Calculated properties

At the GGA-PBEsol level, ordered LiSrAs₀.₇₅P₀.₂₅ in Pm, No. 6 shows a formation enthalpy of -1.03 eV atom⁻¹.

At the GGA-PBEsol level, the lutetium aluminum tantalum oxide LuAlTa₂O₈ in P2, No. 3 shows a formation enthalpy of -3.12 eV atom⁻¹.

According to HSE, As5 Ga3 In3 P1 in R3, No. 146 has a formation enthalpy of -0.37 eV atom⁻¹.

As measured, K2GeF6 (P-3m1) has a formation enthalpy of -2603 kJ/mol (at 298 K, by solution calorimetry). At the GGA-PBEsol level, K2GeF6 in Fm-3m shows a formation enthalpy of -2.78 eV atom⁻¹.

At the r2SCAN+D3(BJ) level, Au2Zn3 in P-3m1 shows a formation enthalpy of -0.19 eV atom⁻¹.

At the r2SCAN+SOC level, Hf₂WGa₃ intermetallic in R-3m, No. 166 shows a formation enthalpy of -0.37 eV atom⁻¹.

According to WC, the gallium niobium oxide GaNbO₄ in Pnc2, No. 30 (remark: doubtful: it includes the strain energy of another functional's geometry) has a formation enthalpy of -2.41 eV atom⁻¹.

According to PET-MAD-S 1.6 (machine-learned potential), ordered Fr₄HgAs₀.₅P₁.₅ in Pm, No. 6 has a formation enthalpy of -0.41 eV atom⁻¹.

At the r²SCAN level, the barium iridium nickel silicide BaIrNiSi₂ in I-4m2, No. 119 shows a formation enthalpy of -0.69 eV atom⁻¹.

At the r²SCAN level, Ti2Mo5CrN8 in P3m1 shows a formation enthalpy of -0.77 eV atom⁻¹.

At the r²SCAN level, Cd1 In4 P4 Se1 in R3m, No. 160 shows a formation enthalpy of -0.43 eV atom⁻¹.

According to rVV10, Ge3 Si2 Sn1 in C222₁, No. 20 has a formation enthalpy of 0.07 eV atom⁻¹.